In4Al2B2SbAs7 in Amm2
functional: GGA-PBEsol
cell volume per atom: 24 Å³ per atom

alpha-calcium difluoride
functional: GGA-PBE
cell volume per atom: 14 Å³ per atom
measured: volume 13.59 Å³/atom (diffraction)